Computed values

Compound & Symmetry & System & Functional & Remark & Result & measured \\
\hline
ordered Sn$_{0.125}$Ge$_{0.125}$Si$_{0.75}$ & P$\bar{4}$2m & (001) plane strained biaxially by +1.2% & PET-OMAD-S (machine-learned potential) & without LO-TO splitting & maximum zone-center phonon frequency (no LO-TO splitting) 459 cm-1 & - \\
AuNaSnZn$_2$ & I4mm & - & GGA-PBEsol & - & formation enthalpy -0.14 eV atom⁻¹ & - \\
θ-aluminum oxide & C2/m & - & CAM-B3LYP & - & calculated lowest direct bandgap 10.32 eV & Al2O3 (α (sapphire), R-3c): band gap 8.8 eV \\
I$_6$RbSbZn & P312 & - & GGA-PBEsol & - & bulk modulus B$_0$ 11 GPa & - \\
Ag$_3$Ca$_2$ & Immm & - & BEEF-vdW & - & calculated energy gap 0.00 eV & - \\
ZnSnP2 & P-4m2 & at 4 GPa & r²SCAN & - & calculated lowest direct bandgap 1.139 eV & ZnSnP2 (chalcopyrite, I-42d): band gap 1.45 eV (300 K, direct, undoped) \\
beta-tellurium trioxide & - & (0001) plane strained biaxially by -3% & SOGGA11-X & - & calculated energy gap 5.30 eV & unstrained TeO3 (VF3-type rhombohedral (phase I, beta-TeO3), R-3c): band gap 3.25 eV (powder) \\
IrTi$_4$ & I4/m & - & GGA-PBEsol & - & DOS near E$_F$ (about ±0.2 eV) 1.302 states/eV per atom; shear modulus (VRH average) 69.03 GPa; E$_{VRH}$ 179.9 GPa; C11 233.5 GPa; C12 118.9 GPa; C13 107.8 GPa & - \\